{"compound": "tritin tetraoxide (Sn₃O₄)", "space_group": "P2₁/c, #14", "method": "r²SCAN+rVV10", "bulk modulus B0 [GPa]": 42}
{"compound": "Li₄ScPd₃", "space_group": "Immm, #71", "method": "r2SCAN meta-GGA", "bulk modulus B0 [GPa]": 56}
{"compound": "Ca₃Au₇Sn₂Ge₂", "space_group": "Imm2, #44", "method": "r2SCAN meta-GGA", "bulk modulus B0 [GPa]": 82}
{"compound": "Mn4Ta2O9", "space_group": "P-3c1", "method": "r2SCAN meta-GGA", "bulk modulus B0 [GPa]": 160, "lab value": "bulk modulus 153.3 GPa (powder, high-pressure synchrotron XRD)"}
{"compound": "PrMn₂Ge₂", "space_group": "I4/mmm, #139", "method": "r2SCAN meta-GGA", "bulk modulus B0 [GPa]": 81}
{"compound": "La₄ZrN₅", "space_group": "I4, #79", "method": "DFT (PBEsol)", "bulk modulus B0 [GPa]": 132}
{"compound": "Er₂Rh₃Si", "space_group": "R3̄m, #166", "method": "DFT (PBEsol)", "bulk modulus B0 [GPa]": 165}
{"compound": "Sr₂Au₅Zn₅", "space_group": "Cmmm, #65", "method": "r2SCAN meta-GGA", "bulk modulus B0 [GPa]": 86}